{"compound": "Ca4H3F5", "space_group": "P-43m", "method": "TM", "strong-absorption onset (α = 10 μm⁻¹) [eV]": 5.204, "reflectance at 589 nm [%]": 6.567, "n(589 nm)": 1.689, "Im(ñ) at 589 nm": 0.000, "n(193 nm)": 1.573, "Im(ñ) at 193 nm": 0.250}
{"compound": "ST12 silicon", "method": "optB88-vdW", "strong-absorption onset (α = 10 μm⁻¹) [eV]": 1.813, "reflectance at 589 nm [%]": 58.90, "n(589 nm)": 7.102, "Im(ñ) at 589 nm": 1.863, "n(193 nm)": 0.753, "Im(ñ) at 193 nm": 2.708, "experimental value": "Si (diamond cubic, Fd-3m): refractive index 3.39 (at 10000 nm, 10 K, FTS transmittance)"}
{"compound": "TiZrHfS3Se3", "space_group": "R3", "method": "CAM-B3LYP", "strong-absorption onset (α = 10 μm⁻¹) [eV]": 4.019, "reflectance at 589 nm [%]": 22.09, "n(589 nm)": 2.773, "Im(ñ) at 589 nm": 0.000, "n(193 nm)": 2.472, "Im(ñ) at 193 nm": 1.324}
{"compound": "ZrNH", "space_group": "P4/nmm", "method": "MS0", "strong-absorption onset (α = 10 μm⁻¹) [eV]": 2.714, "reflectance at 589 nm [%]": 26.82, "n(589 nm)": 3.148, "Im(ñ) at 589 nm": 0.028, "n(193 nm)": 2.271, "Im(ñ) at 193 nm": 1.846}
{"compound": "LiHfRhPb", "space_group": "F-43m", "method": "PBEsol", "strong-absorption onset (α = 10 μm⁻¹) [eV]": 1.698, "reflectance at 589 nm [%]": 57.94, "n(589 nm)": 6.571, "Im(ñ) at 589 nm": 2.274, "n(193 nm)": 0.974, "Im(ñ) at 193 nm": 2.265}
{"compound": "Sn2HfGeO8", "space_group": "Immm", "system": "Ge_Sn⁰ center, supercell of 24 atoms", "method": "r2SCAN", "strong-absorption onset (α = 10 μm⁻¹) [eV]": 4.357, "reflectance at 589 nm [%]": 12.94, "n(589 nm)": 2.124, "Im(ñ) at 589 nm": 0.001, "n(193 nm)": 2.434, "Im(ñ) at 193 nm": 0.649}
{"compound": "tetragonal silicon disulfide", "space_group": "I-42d", "system": "Re_Si center, 1-in-8 replacement", "method": "LAK", "strong-absorption onset (α = 10 μm⁻¹) [eV]": 3.050, "reflectance at 589 nm [%]": 16.50, "n(589 nm)": 2.365, "Im(ñ) at 589 nm": 0.079, "n(193 nm)": 2.644, "Im(ñ) at 193 nm": 1.399}
{"compound": "RhPS", "space_group": "P213", "method": "HSE06", "strong-absorption onset (α = 10 μm⁻¹) [eV]": 2.720, "reflectance at 589 nm [%]": 35.96, "n(589 nm)": 3.995, "Im(ñ) at 589 nm": 0.000, "n(193 nm)": 2.095, "Im(ñ) at 193 nm": 2.170}
{"compound": "ZnYInGeN4", "space_group": "C2", "method": "HSE06", "strong-absorption onset (α = 10 μm⁻¹) [eV]": 3.185, "reflectance at 589 nm [%]": 18.29, "n(589 nm)": 2.494, "Im(ñ) at 589 nm": 0.000, "n(193 nm)": 2.729, "Im(ñ) at 193 nm": 1.451}
{"compound": "NbTaSc2O8", "space_group": "P2", "method": "BEEF-vdW", "strong-absorption onset (α = 10 μm⁻¹) [eV]": 3.864, "reflectance at 589 nm [%]": 17.66, "n(589 nm)": 2.449, "Im(ñ) at 589 nm": 0.000, "n(193 nm)": 1.840, "Im(ñ) at 193 nm": 1.582}
{"compound": "CaAl2O4 (monocalcium aluminate)", "space_group": "P21/m", "method": "r2SCAN", "strong-absorption onset (α = 10 μm⁻¹) [eV]": 6.423, "reflectance at 589 nm [%]": 7.566, "n(589 nm)": 1.759, "Im(ñ) at 589 nm": 0.000, "n(193 nm)": 2.161, "Im(ñ) at 193 nm": 0.148, "experimental value": "CaAl2O4 (P21/c): refractive index 1.643 (at 589 nm, single value)"}
{"compound": "GaYMgS4", "space_group": "Imma", "method": "r2SCAN", "strong-absorption onset (α = 10 μm⁻¹) [eV]": 3.189, "reflectance at 589 nm [%]": 20.36, "n(589 nm)": 2.644, "Im(ñ) at 589 nm": 0.038, "n(193 nm)": 2.603, "Im(ñ) at 193 nm": 1.484}
{"compound": "In3YBi4O12", "space_group": "P1", "method": "r2SCAN", "strong-absorption onset (α = 10 μm⁻¹) [eV]": 3.654, "reflectance at 589 nm [%]": 17.47, "n(589 nm)": 2.437, "Im(ñ) at 589 nm": 0.000, "n(193 nm)": 2.102, "Im(ñ) at 193 nm": 1.471}
{"compound": "ScGa3Al2N6", "space_group": "P2", "method": "RS-DDH", "strong-absorption onset (α = 10 μm⁻¹) [eV]": 4.688, "reflectance at 589 nm [%]": 14.70, "n(589 nm)": 2.244, "Im(ñ) at 589 nm": 0.000, "n(193 nm)": 3.121, "Im(ñ) at 193 nm": 0.834}
{"compound": "AuTlThS3", "space_group": "Cmcm", "method": "r2SCAN", "strong-absorption onset (α = 10 μm⁻¹) [eV]": 2.620, "reflectance at 589 nm [%]": 28.72, "n(589 nm)": 3.309, "Im(ñ) at 589 nm": 0.022, "n(193 nm)": 1.853, "Im(ñ) at 193 nm": 1.522}
{"compound": "Ga2Al2TeSeS2", "space_group": "Cm", "method": "r2SCAN+rVV10", "strong-absorption onset (α = 10 μm⁻¹) [eV]": 2.937, "reflectance at 589 nm [%]": 24.20, "n(589 nm)": 2.935, "Im(ñ) at 589 nm": 0.045, "n(193 nm)": 1.930, "Im(ñ) at 193 nm": 2.493}
{"compound": "ordered MgAs0.5Sb1.5", "space_group": "Cmc21", "method": "HSE06", "strong-absorption onset (α = 10 μm⁻¹) [eV]": 1.173, "reflectance at 589 nm [%]": 30.30, "n(589 nm)": 3.020, "Im(ñ) at 589 nm": 1.082, "n(193 nm)": 1.397, "Im(ñ) at 193 nm": 2.169}
{"compound": "TlKS", "space_group": "Pnma", "method": "r2SCAN", "strong-absorption onset (α = 10 μm⁻¹) [eV]": 2.764, "reflectance at 589 nm [%]": 22.46, "n(589 nm)": 2.799, "Im(ñ) at 589 nm": 0.085, "n(193 nm)": 0.880, "Im(ñ) at 193 nm": 1.304}
{"compound": "SnSO", "space_group": "P213", "method": "M05-2X", "strong-absorption onset (α = 10 μm⁻¹) [eV]": 4.021, "reflectance at 589 nm [%]": 17.83, "n(589 nm)": 2.462, "n(193 nm)": 3.424, "Im(ñ) at 193 nm": 0.909}
{"compound": "TaGaSrO5", "space_group": "C2/c", "method": "HSE06", "strong-absorption onset (α = 10 μm⁻¹) [eV]": 6.021, "reflectance at 589 nm [%]": 9.475, "n(589 nm)": 1.889, "Im(ñ) at 589 nm": 0.000, "n(193 nm)": 2.877, "Im(ñ) at 193 nm": 0.668}
{"compound": "Zn6TeSe5", "space_group": "C2", "method": "r2SCAN", "strong-absorption onset (α = 10 μm⁻¹) [eV]": 2.923, "reflectance at 589 nm [%]": 28.89, "n(589 nm)": 3.319, "Im(ñ) at 589 nm": 0.133, "n(193 nm)": 1.703, "Im(ñ) at 193 nm": 2.321}
{"compound": "Al4CdP4S", "space_group": "Cm", "method": "r2SCAN", "strong-absorption onset (α = 10 μm⁻¹) [eV]": 3.654, "reflectance at 589 nm [%]": 23.75, "n(589 nm)": 2.901, "Im(ñ) at 589 nm": 0.000, "n(193 nm)": 1.778, "Im(ñ) at 193 nm": 2.694}
{"compound": "Pb5SnS3Te2Se", "space_group": "Cm", "method": "r2SCAN", "strong-absorption onset (α = 10 μm⁻¹) [eV]": 1.557, "reflectance at 589 nm [%]": 52.43, "n(589 nm)": 5.614, "Im(ñ) at 589 nm": 1.860, "n(193 nm)": 0.991, "Im(ñ) at 193 nm": 1.577}
{"compound": "Hg3Mg2SSe4", "space_group": "Cm", "method": "TASK", "strong-absorption onset (α = 10 μm⁻¹) [eV]": 2.340, "reflectance at 589 nm [%]": 20.72, "n(589 nm)": 2.616, "Im(ñ) at 589 nm": 0.350, "n(193 nm)": 2.162, "Im(ñ) at 193 nm": 0.393}
{"compound": "Ti2Cd2TlCs3O8", "space_group": "P-4", "method": "PBEsol", "strong-absorption onset (α = 10 μm⁻¹) [eV]": 3.563, "reflectance at 589 nm [%]": 14.07, "n(589 nm)": 2.201, "Im(ñ) at 589 nm": 0.000, "n(193 nm)": 2.036, "Im(ñ) at 193 nm": 1.264}
{"compound": "Lu4Te3S4", "space_group": "C2/m", "method": "PBEsol", "strong-absorption onset (α = 10 μm⁻¹) [eV]": 1.450, "reflectance at 589 nm [%]": 34.88, "n(589 nm)": 3.603, "Im(ñ) at 589 nm": 0.972, "n(193 nm)": 1.921, "Im(ñ) at 193 nm": 2.003}
{"compound": "CdCu2GeSe2S2", "space_group": "Fmm2", "method": "r2SCAN", "strong-absorption onset (α = 10 μm⁻¹) [eV]": 1.591, "reflectance at 589 nm [%]": 27.47, "n(589 nm)": 2.881, "Im(ñ) at 589 nm": 0.909, "n(193 nm)": 2.265, "Im(ñ) at 193 nm": 1.663}
{"compound": "Se2Te", "space_group": "C2", "method": "HSE06", "remark": "doubtful", "strong-absorption onset (α = 10 μm⁻¹) [eV]": 1.281}
{"compound": "NbTaO5", "space_group": "P4/nmm", "method": "HSE06", "strong-absorption onset (α = 10 μm⁻¹) [eV]": 5.344, "reflectance at 589 nm [%]": 11.86, "n(589 nm)": 2.051, "Im(ñ) at 589 nm": 0.000, "n(193 nm)": 2.294, "Im(ñ) at 193 nm": 1.043}
{"compound": "Ag4B4TeSSe6", "space_group": "P1", "method": "HSE06", "strong-absorption onset (α = 10 μm⁻¹) [eV]": 3.131, "reflectance at 589 nm [%]": 25.58, "n(589 nm)": 3.047, "Im(ñ) at 589 nm": 0.000, "n(193 nm)": 2.169, "Im(ñ) at 193 nm": 1.998}
{"compound": "TiCu4Te4", "space_group": "I-42m", "method": "r2SCAN", "strong-absorption onset (α = 10 μm⁻¹) [eV]": 1.507, "reflectance at 589 nm [%]": 46.14, "n(589 nm)": 3.623, "Im(ñ) at 589 nm": 2.353, "n(193 nm)": 1.750, "Im(ñ) at 193 nm": 1.604}
{"compound": "Ga3InAl2PAs5", "space_group": "R3", "method": "HSE06", "strong-absorption onset (α = 10 μm⁻¹) [eV]": 2.869, "reflectance at 589 nm [%]": 28.84, "n(589 nm)": 3.319, "Im(ñ) at 589 nm": 0.055, "n(193 nm)": 1.853, "Im(ñ) at 193 nm": 2.916}